Simulation summary

compound & symmetry & system & experiment & functional & remark & result \\
\hline
Sn$_2$Zn$_2$Se$_3$Te & P4/mmm & - & - & LDA & without LO-TO splitting & top optical phonon 154 cm-1 \\
Mo4AlC3 & P63/mmc & - & - & PET-OMat-S (machine-learned potential) & - & volume 12.0 Å³/atom \\
SrMn$_2$P$_2$ & P$\bar{3}$m1 & - & - & GGA-PBEsol & - & density of states within about 0.2 eV of the Fermi level 0.684 states/eV per atom; spin polarisation near the Fermi level 15.52 %; largest spin moment on one atom 1.758 μB \\
Ge$_4$SeTe$_3$ & C2/m & - & - & r²SCAN & - & shortest distance from Se to its first shell of neighbours 2.865 Å; longest distance from Se to its first shell of neighbours 2.877 Å \\
SbB$_5$P$_6$ & Amm2 & - & - & PBE+D3(BJ) & - & theoretical band gap 0.00 eV \\
InAl5P3As3 & Cm & - & - & GFN1-xTB (tight binding) & - & lowest optical phonon at the zone centre (negative if imaginary) 18.55 cm⁻¹ \\
CdFeZnF6 & Cc & - & - & r²SCAN & - & net moment 0.45 μB/atom \\
epsilon-cobalt monosilicide & - & - & formation enthalpy = -100 kJ/mol, or -0.52 eV/atom (298 K) & GGA-PBEsol & - & energy of formation -0.71 eV/atom \\
strontium titanium trioxide (SrTiO$_3$) & P4mm & - & SrTiO3 (Pm-3m): electronic permittivity = 6.2 (from n squared), refractive index = 2.2907 (at 1400 nm) & GGA-PBE & - & lowest optical phonon at the zone centre (negative if imaginary) -68.95 cm⁻¹; mean electronic relative permittivity 6.000; long-wavelength refractive index (mean over directions) 2.450 \\
zinc metal (Zn) & Fmmm & - & Zn (P63/mmc): band gap = 0 eV (a metal, no gap) & GGA-PBE & - & theoretical band gap 0.00 eV \\
Bi2O2Se & R3m & - & Bi2O2Se (I4/mmm): hole mass = 2.41 m_e (single crystal, longitudinal, ARPES) & r²SCAN+rVV10 & - & hole mass (harmonic mean over directions) 0.700 m_e \\
InAl$_2$Sb$_3$ & I$\bar{4}$m2 & - & - & LDA & doubtful & mean electronic relative permittivity 13.78 \\
LaCa & P4/mmm & - & - & GGA-PBEsol & - & density 4.005 g/cm³; mean distance to the nearest neighbour 3.613 Å; lattice constant a 3.613 Å; lattice constant c 5.683 Å; mean distance from the La site to its 12 nearest neighbours 3.752 Å \\
ruthenium monoaluminide (RuAl) & P4/mmm & lattice parameters set to RuNi values & - & GGA-PBE & without LO-TO splitting & top optical phonon 381 cm-1 \\
BiSbS$_3$ & - & 2D slab & - & LDA & - & ionization energy 6.22 eV \\
Ag2Se & Fm-3m & -1.2% biaxial strain in the (001) plane & - & PBE+D3(BJ) & - & energy relative to the unstrained cell 0.062 meV/atom; mean in-plane stress, positive in tension -0.052 GPa \\
PbHCl & P6$_3$/mmc & - & - & GGA-PBEsol & doubtful & volume 19.0 Å³/atom \\
CdFeCoO$_4$ & Imma & - & - & r²SCAN & - & largest spin moment on one atom 4.120 μB \\
Co$_6$GaAl & P4/mmm & at 1.5 gigapascals & - & GGA-PBEsol & - & theoretical band gap 0.00 eV \\
Cr3Si-type Ta$_3$Si & - & [110] axis strained uniaxially by -1.5% & - & PET-OMat-S (machine-learned potential) & - & volume 16.8 Å³/atom \\
Ni$_3$Sn$_2$Bi$_2$ & Cm & [100] axis strained uniaxially by -1% & - & r²SCAN & - & theoretical band gap 0.00 eV \\
B20 nickel monosilicide & P2$_1$3 & - & - & r²SCAN & - & density of states within about 0.2 eV of the Fermi level 0.306 states/eV per atom \\
W$_2$SSe$_3$ & C2/m & [010]–[100] shear strain: +3% & - & r²SCAN+D3(BJ) & - & theoretical smallest direct gap 1.518 eV \\
CoNi$_2$Si$_6$ & P$\bar{3}$m1 & - & - & GGA-PBE & - & density 4.854 g/cm³; mean distance to the nearest neighbour 2.314 Å; lattice constant a 3.820 Å; lattice constant c 9.333 Å; mean distance from the Co site to its 8 nearest neighbours 2.314 Å \\
TaPtS$_4$ & P2/m & at 0.5 gigapascals & - & PBE+D3(BJ) & - & density of states within about 0.2 eV of the Fermi level 0.577 states/eV per atom \\
dimagnesium silicate (Mg$_2$SiO$_4$) & Fd$\bar{3}$m & - & volume = 9.36 Å³/atom (diffraction) & rigid-ion Morse (force field) & - & volume 9.7 Å³/atom \\
HfNb$_7$N$_8$ & P2/m & - & - & PET-OMat-S (machine-learned potential) & - & volume 11.2 Å³/atom \\
Ti$_4$NbN$_5$ & C2/m & ε$_{biax}$ = +2.25% in the (100) plane & - & WC & - & theoretical band gap 0.00 eV \\
CsSnI2Br & Imma & C2/m order & - & GGA-PBE & doubtful: it includes the strain energy of another functional's geometry & energy relative to the P4/mmm order 2.247 meV/atom \\
La$_2$ScMo & Pmm2 & - & - & LDA & doubtful & mean Fermi velocity 2.508 10⁵ m/s \\
In$_5$GaSb$_6$ & Pm & - & - & GGA-PBEsol & - & lattice constant a 7.882 Å; lattice constant b 4.584 Å; lattice constant c 11.18 Å; density 5.651 g/cm³; mean distance to the nearest neighbour 2.766 Å; β of the conventional cell 90.12 ° \\
Sc$_6$Se$_2$Te$_7$ & C2/m & - & - & PET-OMat-S+D3(BJ) (machine-learned potential) & - & volume 27.7 Å³/atom \\